{"formula": "Ti₂CrCN₂", "sg": "P3̄m1", "case": "ε_biax = -2.25% in the (112̄0) plane", "xc": "DFT-PBEsol", "strain component in the direction normal to (112̄0) [%]": 1.340}
{"formula": "PtCdPb", "sg": "P4/nmm", "xc": "DFT-PBE", "remark": "doubtful", "total energy with respect to the F4̄3m-ordered phase [meV atom⁻¹]": 46.66}
{"formula": "B2 LuMg", "xc": "vdW-DF-cx", "electronic DOS in a window of about ±0.2 eV centered on the Fermi energy [states/eV per atom]": 1.120, "mean carrier speed at the Fermi energy [10⁵ m/s]": 3.590, "VRH shear modulus G [GPa]": 23.89, "Hill-averaged Young's modulus [GPa]": 61.26, "elastic constant C11 [GPa]": 55.94, "elastic constant C12 [GPa]": 42.30}
{"formula": "ordered Cd₀.₈Hg₀.₂Se₀.₄Te₀.₆", "sg": "Imm2", "case": "ε_biax = -1% in the (100) plane", "xc": "DFT-PBEsol", "ΔE vs. the undeformed cell [meV atom⁻¹]": 1.535, "mean biaxial stress (tension positive) [GPa]": -0.689}
{"formula": "TaPbSe₂", "sg": "P6̄m2", "xc": "DFT-PBE", "electronic DOS in a window of about ±0.2 eV centered on the Fermi energy [states/eV per atom]": 0.422, "mean carrier speed at the Fermi energy [10⁵ m/s]": 5.152}
{"formula": "half-Heusler ZrNiSn", "sg": "F-43m", "case": "-2% biaxial strain in the (001) plane", "xc": "GW (G0W0 from PBE)", "computed direct gap Eg,dir [eV]": 1.517, "experiment": "unstrained ZrNiSn (half-Heusler, F-43m): smallest direct gap = 1.0 eV (single crystal, optical reflectivity with Kramers-Kronig analysis)"}
{"formula": "AgScNb₂O₇", "sg": "I4̄m2", "case": "pressure: 2.5 GPa", "xc": "r²SCAN+D3(BJ)-ATM", "computed Eg [eV]": 0.97}
{"formula": "K2TaSbO6", "sg": "Fm-3m", "xc": "AM05", "incompressibility [GPa]": 169}
{"formula": "FePdAsCl", "sg": "Pmm2", "case": "at the lattice parameters of FeNiAsCl", "xc": "rev-vdW-DF2", "average distance from each atom to its closest neighbor [Å]": 2.433, "average of the 8 shortest interatomic distances from the Pd site [Å]": 2.522}
{"formula": "Ta4FeP", "sg": "P4/mcc", "xc": "DFT-PBE", "volume [Å³ per atom]": 15.8}
{"formula": "NbSSe", "sg": "P6₃mc", "xc": "DFT (LDA)", "electronic DOS in a window of about ±0.2 eV centered on the Fermi energy [states/eV per atom]": 0.923}
{"formula": "Sc₃Al₂InN₆", "sg": "P1", "case": "Cm configuration", "xc": "DFT-r2SCAN", "volume [Å³ per atom]": 10.7}
{"formula": "Sr2AlTaO6", "sg": "P4/mmm", "xc": "DFT-PBE", "remark": "doubtful: it includes the strain energy of another functional's geometry", "E_form [eV/atom]": -3.06}
{"formula": "CsAuBr₂Cl", "sg": "Cm", "case": "shear strain of +3.38% between the [100] and [010] directions", "xc": "HSEsol", "remark": "doubtful: the step to a band edge, which was taken from another method's bands, may not hold here", "computed Eg [eV]": 0.58}
{"formula": "ordered SrZr₀.₅Ti₀.₅O₃", "sg": "Amm2", "xc": "DFT-PBE", "computed Eg [eV]": 2.86}
{"formula": "Sb", "sg": "Pm3̄m", "xc": "PET-OMAD-S (machine-learned potential)", "polycrystalline longitudinal sound velocity [km/s]": 3.818, "transverse sound velocity vt of the polycrystalline aggregate [km/s]": 2.089, "elastic Debye temperature θD [K]": 226.6, "experiment": "Sb (R-3m): longitudinal speed of sound = 3.14 km/s (298 K), Debye temperature = 210 K (calorimetric, low-temperature specific heat); Sb (α-As type, R-3m): transverse speed of sound = 1800 m/s"}
{"formula": "LiCuCl₂", "sg": "P3m1", "xc": "DFT-PBE", "volume [Å³ per atom]": 20.4}
{"formula": "CaGeO3 perovskite", "sg": "Pnma", "xc": "DFT (LDA)", "directional harmonic mean hole mass ⟨1/mh*⟩⁻¹ [m0]": 1.905}
{"formula": "Ge₂CO₆", "sg": "C222", "case": "at the lattice parameters of Si₂CO₆", "xc": "PBEsol+D3", "electron effective mass m* [m0]": 0.56}
{"formula": "ordered In₀.₅Ga₀.₅S", "sg": "R3m", "case": "ε_biax = -1% in the (0001) plane", "xc": "DFT (LDA)", "electron effective mass m* [m0]": 0.15}
{"formula": "NaYVO₄", "sg": "Pbcm", "xc": "PBE+U", "E_form [eV/atom]": -2.96}
{"formula": "Cu₂ZnSnS₄", "sg": "I4̄", "xc": "DFT-HSE06", "computed Eg [eV]": 1.32}
{"formula": "AlNbO₄", "sg": "P4̄m2", "case": "at the lattice parameters of ScNbO₄", "xc": "GW (G0W0 from PBE)", "computed direct gap Eg,dir [eV]": 3.034}
{"formula": "Sr₂GdMn₃O₈", "sg": "P4/mmm", "xc": "PBE+U", "net spin moment [μB/atom]": 1.36}